DFT results

Formula; Space group; Case; Method; Remark; Result; experimental value
KBiF6; P42/mcm; -; DFT (PBEsol); -; "lattice constant a 5.406 Å; lattice constant c 9.767 Å; density 4.213 g/cm³; mean distance to the nearest neighbour 2.090 Å"; -
TaW6Mo; R-3m; -; optB88-vdW; doubtful: it includes the strain energy of another functional's geometry; formation energy -0.05 eV per atom; -
CoPtCu; P3m1; +3% biaxial strain parallel to (0001); DFT (PBE); -; strain normal to the (0001) plane -2.121 %; -
Sc2InAlO6; R3; R3 order with 54% unlike pairs; DFT (PBEsol); doubtful: it includes the strain energy of another functional's geometry; energy relative to the R3 order with 46% unlike pairs 10.39 meV/atom; -
LaRhAs; I4_1md; +1.5% [110] uniaxial strain; PET-OMat-S (machine-learned potential); -; volume 22.4 Å³ per atom; unstrained LaRhAs (I41md): volume = 21.84 Å³/atom (diffraction)
B2 VMn; -; -; DFT-LDA; -; volume 11.1 Å³ per atom; volume = 12.19 Å³/atom (diffraction)
HfW2TaSi4; Pm; -; r2SCAN meta-GGA; -; formation energy -0.27 eV per atom; -
WSiC2; Pm; -; SevenNet-l3i5 (machine-learned potential); -; bulk modulus 257 GPa; -
SnSi4Ge5; R3m; -; MACE-MPA-0 (machine-learned potential); -; lowest optical phonon at the zone centre (negative if imaginary) 43.55 cm⁻¹; -
Cs2SnI6 double perovskite; -; -1% biaxial strain parallel to (110); MACE-MPA-0 (machine-learned potential); -; volume 47.7 Å³ per atom; unstrained Cs2SnI6 (Fm-3m): volume = 43.67 Å³/atom (293 K, diffraction)
YSi2TaO8; I-4m2; -; DFT (PBEsol); -; volume 11.0 Å³ per atom; -
trigonal K2GeF6; -; -0.5% [0001] uniaxial strain; DFT (PBEsol); -; "lowest optical phonon at the zone centre (negative if imaginary) 80.80 cm⁻¹; mean electronic relative permittivity 2.107; long-wavelength refractive index (mean over directions) 1.452; birefringence (extraordinary less ordinary index) -0.014"; unstrained K2GeF6 (P-3m1): refractive index = 1.383 (at 589 nm, middle principal value)